| Crystal | Space group | System | Theory | Remark | top zone-centre optical mode [cm^-1] | expt. |
|---|---|---|---|---|---|---|
| KNbH3 | Pm-3m | -2% isotropic strain within the (111) plane | PET-OMAD-S (machine-learned potential) | without LO-TO splitting | 1428 | - |
| ScLiH2F2 | R3m | - | SevenNet-l3i5+D3(BJ) (machine-learned potential) | without LO-TO splitting | 1378 | - |
| hexagonal diamond elemental silicon | P6_3/mmc | (0001) plane strained biaxially by +4.5%, remaining dimensions unchanged | SCC-DFTB (tight binding) | without LO-TO splitting | 487 | unstrained Si (4-layer polytype, P63/mmc): highest zone-centre phonon 516 cm⁻¹ (powder, Raman at room temperature) |
| KYS2 | R-3m | - | DFT (PBE) | without LO-TO splitting | 264 | - |
| B1 indium(III) nitride | - | uniaxial strain ∥ [001]: +0.75% | r2SCAN meta-GGA | without LO-TO splitting | 293 | InN (F-43m): highest zone-centre phonon 457 cm⁻¹ (film, Raman scattering) |
| half-Heusler ZrCoBi | - | uniaxial ε_[001] = -1.5%, ε_⊥ = 0 | DFT (PBE) | without LO-TO splitting | 215 | - |
| germanium monoselenide | - | sheet, biaxial in-plane strain ε = +2% | DFT-LDA | without LO-TO splitting | 242 | - |
| 1T-tin(IV) selenide | P-3m1 | - | PBE+D3(BJ) | without LO-TO splitting | 241 | - |
| zirconium(IV) selenide | - | sheet | PET-OMAD-S (machine-learned potential) | without LO-TO splitting | 256 | - |
| Cd3SeTe2 | P3m1 | at a pressure of 6 GPa | PBE+D3 | without LO-TO splitting | 213 | - |
| stannite Cu2HgGeS4 | - | - | DFT (PBEsol) | without LO-TO splitting | 367 | - |
| Li3GaAs2Mo2O14 | P-1 | - | MACE-MPA-0 (machine-learned potential) | without LO-TO splitting | 899 | - |
| wurtzite gallium(III) antimonide | - | - | PW91 | without LO-TO splitting | 214 | GaSb (F-43m): highest zone-centre phonon 226 cm⁻¹ (by Raman scattering, on a bulk sample) |
| titanium(IV) sulfide | P-3m1 | - | rev-vdW-DF2 | without LO-TO splitting | 367 | - |
| ordered Ga0.5Al0.5As0.5Sb0.5 | Pmm2 | (001) plane strained biaxially by -3%, remaining dimensions unchanged | SevenNet-0+D3(BJ) (machine-learned potential) | without LO-TO splitting | 335 | - |
| Cd2ZnTe3 | I-4m2 | uniaxial strain ∥ [001]: -3% | bond-order (force field) | without LO-TO splitting | 236 | - |
| HfZrO4 | P-4m2 | +1.5% shear strain between [001] and [110] | DFT (PBEsol) | without LO-TO splitting | 656 | - |
| antifluorite dimagnesium germanide | Fm-3m | - | AM05 | without LO-TO splitting | 254 | - |
| ordered PdGe0.25Si0.75 | Pm | - | PET-OMat-S (machine-learned potential) | without LO-TO splitting | 351 | - |
| rock-salt InSb | Fm-3m | - | RPBE | without LO-TO splitting | 89 | InSb (F-43m): highest zone-centre phonon 179.5 cm⁻¹ (300 K, THz-TDS and far-FTIR reflectivity) |
| beta-tin(IV) nitride | - | - | PET-OMat-S (machine-learned potential) | without LO-TO splitting | 735 | - |
| AlB5As6 | P-6m2 | - | PET-OMAD-S+D3(BJ) (machine-learned potential) | without LO-TO splitting | 746 | - |
| B2 RuSc | - | - | r2SCAN meta-GGA | without LO-TO splitting | 219 | - |
| zinc-blende GeC | F-43m | +1.2% uniaxial strain along [111] | r2SCAN meta-GGA | without LO-TO splitting | 670 | - |